1. AsBi₄IO₄ (space group C2/m, no. 12): SevenNet-l3i5 (machine-learned potential) volume 21 Å³ per atom
2. NbO₈Si₂Zr (space group I4̄m2, no. 119), biaxial ε∥ = +3%, (110) plane: PET-OMAD-S (machine-learned potential) volume 11 Å³ per atom
3. barium strontium titanium oxide Ba₂SrTi₃O₉ (space group P3m1, no. 156), +2% uniaxial deformation along [11̄00]: MACE-MPA-0+D3(BJ) (machine-learned potential) volume 13 Å³ per atom
4. scandium gold nitride Sc₃AuN (space group Pm3̄m, no. 221): DFT (LDA) volume 16 Å³ per atom
5. strontium nickel arsenide SrNi₂As₂ (space group I4/mmm, no. 139): RPBE volume 19 Å³ per atom
6. ZrMoN2 (space group P-3m1): DFT (LDA) volume 11 Å³ per atom
7. demicheleite-(Br) (BiBrS) (space group Pnma, no. 62), +2.4% uniaxial deformation along [001]: PBE+D3(BJ) volume 27 Å³ per atom [expt.: unstrained BiBrS (Pnma): volume = 26.00 Å³/atom (diffraction)]
8. SnSiGe2 (space group P31m), +3% biaxial strain in the (0001) plane: DFT-PBEsol volume 26 Å³ per atom
9. lead zirconium titanium oxide Pb₂ZrTiO₆ (space group P4/mmm, no. 123), under 4.5 GPa pressure: PET-OMAD-S (machine-learned potential) volume 13 Å³ per atom
10. B2 CoFe: DFT-PBEsol volume 11 Å³ per atom [expt.: volume = 11.66 Å³/atom (diffraction)]
11. AsNi₂P (space group P6̄m2, no. 187), biaxial ε∥ = +3%, (0001) plane: PET-OMAD-S (machine-learned potential) volume 13 Å³ per atom
12. Ca3AsSb (space group Pm-3m), -2.4% uniaxial strain along [110]: PET-OMat-S (machine-learned potential) volume 33 Å³ per atom
13. double perovskite Br₆Cs₂CuIn, under 1.5 GPa pressure: PET-OMat-S (machine-learned potential) volume 31 Å³ per atom
14. Cr3Si-type Nb₃Pt: PET-OMat-S (machine-learned potential) volume 18 Å³ per atom [expt.: volume = 16.96 Å³/atom (diffraction)]
15. CoPtNi6 (space group P4/mmm): MACE-MPA-0 (machine-learned potential) volume 12 Å³ per atom
16. cadmium arsenide CdAs (space group Fm3̄m, no. 225): PET-OMAD-S (machine-learned potential) volume 22 Å³ per atom
17. Rb2WCl6 (space group Fm-3m), at 1.5 GPa: DFT-PBE volume 27 Å³ per atom [expt.: Rb2WCl6 (Fm-3m) at ambient pressure: volume = 27.42 Å³/atom (293 K, diffraction)]
18. tungsten molybdenum carbide WMoC (space group Pna2₁, no. 33): DFT-PBE volume 13 Å³ per atom
19. MnFeGe2 (space group P6/mmm): DFT (LDA) volume 14 Å³ per atom
20. zirconium titanium oxide ZrTiO₄ (space group Pmma, no. 51), -1.5% uniaxial deformation along [010]: DFT-PBEsol volume 13 Å³ per atom
21. indium aluminum nitride In₃AlN₄ (space group C2/m, no. 12), +1% uniaxial deformation along [001]: DFT-PBEsol volume 12 Å³ per atom
22. berlinite-type BO₄P, biaxial ε∥ = +2%, (0001) plane: DFT-PBEsol volume 10 Å³ per atom [expt.: unstrained BO4P (P3121): volume = 9.48 Å³/atom (diffraction)]
23. tantalum niobium sulfide TaNb₃S₈ (space group P2/m, no. 10): SevenNet-0 (machine-learned potential) volume 21 Å³ per atom
24. Ti4CN3 (space group C2/m), +1.2% biaxial strain in the (001) plane: DFT-PBEsol volume 10 Å³ per atom